First-principles data

Calculations on rock-salt BP with DFT (PBEsol) yield a heat of formation of 0.55 eV/atom. In experiments on BP (F-43m), the formation enthalpy is -115 kJ/mol (give or take 0.024, from β-rhombohedral boron and white phosphorus, at 298 K, by fluorine combustion calorimetry). With DFT (PBE), we obtain for W3MoO12 (Pmm2) (remark: doubtful: it includes the strain energy of another functional's geometry) a heat of formation of -2.07 eV/atom. With DFT (PBE), we obtain for YBiGaN3 (P3m1) (remark: doubtful: it includes the strain energy of another functional's geometry) a heat of formation of -0.17 eV/atom. With DFT-LDA, we obtain for HfSiGe2 (P3m1) (remark: doubtful: it includes the strain energy of another functional's geometry) a heat of formation of 0.39 eV/atom. With MACE-MPA-0 (machine-learned potential), we obtain for TiMoN2 (P-3m1) a heat of formation of -0.96 eV/atom. Calculations on Lu4TiO4Se4 (C2/m) with MACE-MPA-0 (machine-learned potential) yield a heat of formation of -2.74 eV/atom. With PBE+rVV10L, we obtain for Ti4SiGe3 (Cm) (remark: doubtful: it includes the strain energy of another functional's geometry) a heat of formation of -0.46 eV/atom. With DFT (PBEsol), we obtain for Y2Fe2O3S3 (P-4m2) a heat of formation of -1.59 eV/atom. With MACE-MPA-0 (machine-learned potential), we obtain for SnAl2HfO6 (R3) a heat of formation of -2.74 eV/atom. Calculations on Ge13C3 (Cm) with LAK (remark: doubtful: it includes the strain energy of another functional's geometry) yield a heat of formation of 0.47 eV/atom. With PBE+U, we obtain for GdCo2Al9 (P6/mmm) a heat of formation of -0.37 eV/atom. Calculations on WZrS2Se2 (P3m1) with PET-MAD-S 1.6 (machine-learned potential) (remark: doubtful: it includes the strain energy of another functional's geometry) yield a heat of formation of -1.00 eV/atom. Calculations on GeSi3C4 (Cm) with DFT (PBEsol) yield a heat of formation of -0.10 eV/atom. With PBE+U, we obtain for Li5Fe2Ni3O10 (P-1) a heat of formation of -1.68 eV/atom. Calculations on W2CO (P-6m2) with DFT (PBE) yield a heat of formation of -0.29 eV/atom. Calculations on IrCuAl4 (I422) with PET-OMat-S (machine-learned potential) yield a heat of formation of -0.41 eV/atom.